Simulation summary

In experiments on the (10-10) surface of ZnO (P63mc), the ionisation energy is 7.82 eV ((10-10) face). DFT (LDA) gives the (101̄0) surface of wurtzite ZnO (8.5 Å thick film) an ionization energy of 6.10 eV.
DFT-PBEsol gives the (101̄0) surface of BiLi₅ [R32] (6.1 Å thick film) a work function of 2.45 eV.
DFT-PBEsol predicts that the (112̄0) surface of IrMo [P6̄m2] (5.5 Å thick film) has a work function of 4.59 eV.
DFT-PBE predicts that Fe₃Re [P6₃/mmc] has a density of states within about 0.4 eV of the Fermi level of 1.054 states/eV per atom.
PBE+D3(BJ) predicts that CdI2-type HfSe₂ has a volume of 24.3 Å³ per atom.
HSE06@PBE gives Al₂MgO₄ [Imma] a calculated widest gap near the Fermi level of 6.587 eV and a calculated gap between filled and empty levels of 6.587 eV.
PET-OMat-S (machine-learned potential) gives AlB₃P₄ [P4̄3m] a volume of 14.0 Å³ per atom.
DFT (LDA) predicts that SnInCuO₄ [Imma] has a volume of 12.4 Å³ per atom.
DFT-PBEsol predicts that the (100) surface of W2Ni [I4/mmm] (8.0 Å film) has a density of states within about 0.2 eV of the Fermi level of 0.874 states/eV per atom.
Measurements on SiC (phase not stated) find a work function of 3.5 eV (effective Richardson value, thermionic emission). PBE+D3 predicts that the (101̄0) surface of SiC [P6₃/mmc] (9.9 Å thick film) has a work function of 5.98 eV.
DFT-PBE predicts that the (11-20) surface of PbAs2O6 [P-31m] (10.0 Å film) has a surface energy of 0.53 J/m².
rVV10 predicts that CuSnO₂ [P4mm] has a calculated band gap of 0.00 eV.
DFT-PBEsol predicts that a substitutional Hf impurity at the Ti site (Hf_Ti) (5-fold site) in Ti₂ZrPb₃O₉ [Pm] (1 of 4 replaced) (remark: doubtful) has a substitution energy of -1.17 eV.
DFT-PBEsol predicts that the (112̄0) surface of ordered Ga₀.₅Al₀.₅N [P3m1] (7.9 Å thick film) has an ionization energy of 5.76 eV.
DFT-r2SCAN predicts that the (112̄0) surface of NbBiLi₂O₆ [R3̄] (5.3 Å thick film) has an electron affinity of 5.36 eV.
DFT-PBE predicts that a neutral Al-on-Li antisite (Al_Li) in Al₂RhLi [I4/mmm] (+2% biaxial (001) strain, 32-atom supercell, elemental reference states) has a formation energy of 0.88 eV.
AM05 gives Si₅C₃SnGe [Cm] a density of states within about 0.4 eV of the Fermi level of 0.152 states/eV per atom.
DFT-PBE gives the (100) surface of ordered In₀.₅Ga₀.₅N [Pmn2₁] (5.1 Å thick film) an electron affinity of 4.74 eV.
DFT-PBE gives the (110) surface of MnCrTe₂ [P4/mmm] (11.5 Å thick film) a magnetic moment of 2.17 μB per atom.
WC predicts that a substitutional In impurity at the Al site (In_Al) in AlZn [R3̄m] (1 of 16 replaced) (remark: doubtful: it includes the strain energy of another functional's geometry) has a substitution energy of 0.70 eV.
DFT-r2SCAN predicts that the (001) surface of NaO₃Br [P2₁3] (6.7 Å thick film) has a surface energy of 0.23 J/m².
MACE-MPA-0+D3(BJ) (machine-learned potential) gives a neutral Ge-on-Si antisite (Ge_Si) in GeSiN₂O [Cc] (30-atom supercell, referenced to the pure elements) a formation energy of 2.84 eV.
DFT-PBE predicts that the (112̄0) surface of PdTeSe [P3m1] (9.7 Å thick film) has a work function of 4.54 eV.
WC gives the (11-20) surface of CoCu [P-6m2] (3.7 Å film) a density of states within about 0.2 eV of the Fermi level of 1.067 states/eV per atom, a spin polarisation near the Fermi level of -64.18 % and a largest spin moment on one atom of 1.950 μB.